When monoclinic La2HfZrO7 (Cm, no. 8) (at 5 GPa) is calculated with r²SCAN, the density ρ is 7.531 g cm⁻³, the ⟨d_NN⟩ is 2.181 angstrom, the minimum first-shell distance around Hf is 2.153 angstrom, the d_max from Hf to its first coordination shell is 2.155 angstrom and the ΔV/V_0 is -27.14 %.
When Cs2TeS2 (Cmc21) is calculated with LDA, the computed bandgap energy is 1.09 eV.
We ran GW (G0W0@r²SCAN) on TiAuAl (F-43m) and found that its computed bandgap energy is 0.91 eV.
When tetragonal W2MoAl (P42/mmc, no. 131) is calculated with TM, the heat of formation is -0.12 eV/atom.
We ran rVV10 on BiY3Se6 (Pm) and found that its m_h* (harmonic average over directions) is 1.132 m_0.
We ran r²SCAN on trigonal In2BN2As (P3m1, no. 156) and found that its density ρ is 6.021 g cm⁻³, its ⟨d_NN⟩ is 1.932 angstrom, its lattice parameter a is 3.293 angstrom, its lattice constant c is 20.17 angstrom and its B-site bond distance averaged over the first neighbor shell is 1.471 angstrom.
We ran GGA-PBEsol on trigonal TiMoNi2Zn2 (P-3m1, no. 164) and found that its ρ(300 K) is 27.4 μΩ·cm.
When orthorhombic CsRbCaFI3 (Imm2, no. 44) is calculated with GGA-PBEsol (remark: without LO-TO splitting), the top zone-centre optical mode is 348 1/cm.
When NiS (R3m) is measured, the volume is 14.02 Å³/atom (diffraction). We ran HSE06 on NiS (Fm-3m) and found that its volume is 12.9 Å³/atom.
When orthorhombic Ba6PtAg (Amm2, no. 38) is calculated with LDA (remark: doubtful: it relaxed to a cell whose proportions differ from the given one's by over 8%), the volume is 39.1 Å³/atom.
When orthorhombic MnCo2Al3 (Cmmm, no. 65) is calculated with PBEsol+DMFT (remark: not the ground state), the largest long-lived d-shell local moment in the paramagnetic state is 1.994 μB, the maximum equal-time d-shell moment is 2.609 μB and the quasiparticle mass enhancement is 2.981.
We ran GGA-PBEsol on orthorhombic Nb5Ag (Cmmm, no. 65) (-3% uniaxial strain along [100]) and found that its average DOS within approximately ±0.2 eV of the Fermi level is 0.982 states/eV per atom, its E(ε) − E(0) is 7.591 meV atom⁻¹ and its applied uniaxial stress (σ > 0 for tension) is -4.773 GPa.
We ran HSE06 on TiRuCu2 (P4/mmm) and found that its elastic stiffness constant C33 is 261.4 GPa, its elastic stiffness constant C44 is 110.3 GPa, its Poisson's ratio (Voigt–Reuss–Hill average) is 0.314, its polycrystalline P-wave velocity is 5.754 km s⁻¹, its polycrystalline shear wave velocity is 2.999 km s⁻¹ and its Debye temperature from elastic constants is 425.2 K.
When tetragonal HgZnSn2Sb4 (I-4, no. 82) (+1.5% shear strain between [110] and [001]) is calculated with r²SCAN, the lowest optical phonon frequency at Γ (imaginary shown as negative) is 33.24 1/cm.
We ran GGA-PBEsol on tetragonal tricopper silicide (I4/mmm, no. 139) and found that its ρλ perpendicular to the c-axis is 8.796 10⁻¹⁶ Ω m² and its ρ_0 × λ (∥ c) is 10.69 10⁻¹⁶ Ω m².
We ran r²SCAN+SOC on tetragonal ZrTiZn (I4mm, no. 107) and found that its volume is 18.2 Å³/atom.